Simulation summary

Q: What does r²SCAN+D3(BJ) give for GeBiTe<sub>3</sub> (R-3, #148) (uniaxial strain ε = +4.5% along [1-100])?
A: The energy relative to the unstrained cell is 8.946 meV/atom and the uniaxial stress, positive in tension is 1.846 GPa.

Task: estimate the DFT-LDA result for LiZrRhSn (F-43m, #216) (biaxial ε<sub>∥</sub> = -1.5%, (001) plane).
Answer: volume 15.8 Å³ per atom

Q: What does HSE06 hybrid DFT give for YSc<sub>2</sub>InN<sub>4</sub> (P4mm, #99) (biaxial ε<sub>∥</sub> = +1.5%, (001) plane)?
A: The theoretical band gap is 1.47 eV.

Task: estimate the DFT-LDA result for InAl<sub>3</sub>PSb<sub>3</sub> (R3m, #160) (uniaxial strain ε = -3% along [11-20]).
Answer: energy relative to the unstrained cell 6.893 meV/atom and uniaxial stress, positive in tension -2.686 GPa

Task: estimate the r²SCAN+D3(BJ)-ATM result for Rb4BeP2 (R-3m).
Answer: mean electronic relative permittivity 4.057 and long-wavelength refractive index (mean over directions) 2.014

Q: What does DFT (PBEsol) give for NaLi<sub>2</sub>Se<sub>8</sub>S (Imm2, #44)?
A: The volume is 22.1 Å³ per atom.

Task: estimate the MACE-MPA-0 (machine-learned potential) result for Lu2SbO2 (I4/mmm).
Answer: lowest optical phonon at the zone centre (negative if imaginary) 32.76 cm⁻¹

Task: estimate the r2SCAN meta-GGA result for Sc<sub>5</sub>AlN<sub>6</sub> (Cmmm, #65).
Answer: lattice constant a 4.455 Å, lattice constant b 13.24 Å, lattice constant c 4.453 Å, density 4.246 g/cm³ and mean distance to the nearest neighbour 2.165 Å

Q: What does DFT (PBEsol) give for Cu<sub>6</sub>Te<sub>3</sub>Se (R3, #146) (remark: without LO-TO splitting)?
A: The highest zone-center phonon frequency is 234 cm⁻¹.

Task: estimate the HSE06 hybrid DFT result for Al4PAsSb2 (R3m) (+1.2% shear strain between [1-100] and [11-20]).
Answer: lowest optical phonon at the zone centre (negative if imaginary) 47.32 cm⁻¹

Task: estimate the HSE06 hybrid DFT result for InAlO<sub>3</sub> (R3m, #160) (biaxial ε<sub>∥</sub> = -2.4%, (11-20) plane).
Answer: theoretical band gap 3.99 eV

Task: estimate the r2SCAN meta-GGA result for MgZn<sub>4</sub>Se<sub>3</sub>Te<sub>2</sub> (Cm, #8).
Answer: volume 25.8 Å³ per atom

Task: estimate the r2SCAN meta-GGA result for zirconium orthogermanate (ZrGeO<sub>4</sub>) (Cmmm, #65) (+1.6% (010) biaxial strain, out-of-plane dimension fixed).
Answer: energy relative to the unstrained cell 11.07 meV/atom and mean in-plane stress, positive in tension 10.11 GPa

Task: estimate the SCAN+rVV10 result for LiTl4F5 (I4/m).
Answer: theoretical smallest direct gap 2.774 eV

Task: estimate the PET-MAD-S 1.6 (machine-learned potential) result for YLuH4S4Cl2 (Pm).
Answer: volume 18.7 Å³ per atom

Task: estimate the HSE06 hybrid DFT result for LuInOSe<sub>2</sub> (P4/nmm, #129) (cell parameters taken from LaInOSe<sub>2</sub>).
Answer: theoretical smallest direct gap 1.502 eV

Q: What does DFT-LDA give for In3AlP3Sb (R3m)?
A: The volume is 25.6 Å³ per atom.

Q: What does LC-ωPBE give for RbLaSeTe (R3m)?
A: The theoretical band gap is 6.92 eV.

Task: estimate the PET-OMAD-S (machine-learned potential) result for CsTlCu2Cl4 (I222).
Answer: volume 29.5 Å³ per atom

Task: estimate the DFT-LDA result for TlInTi<sub>2</sub>O<sub>7</sub> (C2, #5) (remark: doubtful: it includes the strain energy of another functional's geometry).
Answer: formation energy -2.47 eV per atom

Q: What does MACE-MPA-0 (machine-learned potential) give for TiNiSi (P-62m, #189)?
A: The shear modulus (Hill average) is 77.95 GPa, the Young's modulus (Hill average) is 202.1 GPa, the elastic constant C11 is 241.6 GPa, the elastic constant C12 is 101.3 GPa, the elastic constant C13 is 144.4 GPa and the elastic constant C33 is 230.6 GPa.

Q: What does PET-OMat-S (machine-learned potential) give for CuAg<sub>3</sub>In<sub>2</sub> (P1, #1)?
A: The transverse speed of sound in a polycrystal is 1.361 km/s and the elastic Debye temperature is 173.2 K.

Task: estimate the r²SCAN-L result for Pt5S3Se5Te2 (P3m1).
Answer: density of states within about 0.4 eV of the Fermi level 0.253 states/eV per atom

Q: What does HSE06 hybrid DFT give for B2 NiAl (Pm-3m) (+3% shear strain between [110] and [001]) (remark: without LO-TO splitting)?
A: The highest zone-center phonon frequency is 312 cm⁻¹.

Q: What does DFT (PBEsol) give for Sr3AsIBr2 (#123)?
A: The mean electron effective mass is 0.33 electron masses.

Experiment gives unstrained La4Se3O4 (Amm2) an optical gap of 1.9 eV (roughly, at an unstated temperature, by diffuse reflectance).
Q: What does AM05 give for La<sub>4</sub>Se<sub>3</sub>O<sub>4</sub> (Amm2, #38) (biaxial ε<sub>∥</sub> = -1.6%, (010) plane)?
A: The theoretical band gap is 1.09 eV.

Q: What does DFT (PBEsol) give for CaCo<sub>2</sub>SiGa (I4mm, #107)?
A: The volume is 15.3 Å³ per atom.

Task: estimate the HSE06+D3(BJ) result for V<sub>3</sub>MoS<sub>5</sub>Se<sub>3</sub> (P3m1, #156) (cell parameters taken from W<sub>3</sub>MoS<sub>5</sub>Se<sub>3</sub>).
Answer: net magnetic moment 0.25 μB per atom

Q: What does r2SCAN meta-GGA give for SrErAu2Ga2 (P-3m1)?
A: The volume is 22.7 Å³ per atom.

Task: estimate the r²SCAN+D3(BJ) result for HfTiSe<sub>4</sub> (P2/m, #10) (at 1 gigapascals).
Answer: lattice constant a 5.996 Å, lattice constant b 3.635 Å, lattice constant c 6.296 Å, density 6.562 g/cm³, mean distance to the nearest neighbour 2.578 Å and shortest distance from Hf to its first shell of neighbours 2.638 Å

Q: What does r2SCAN meta-GGA give for CsAuS (Cmcm, #63)?
A: The theoretical band gap is 2.19 eV.

Q: What does rVV10 give for Mn<sub>2</sub>InB<sub>2</sub> (Cmmm, #65) (remark: doubtful: it includes the strain energy of another functional's geometry)?
A: The formation energy is -0.10 eV per atom.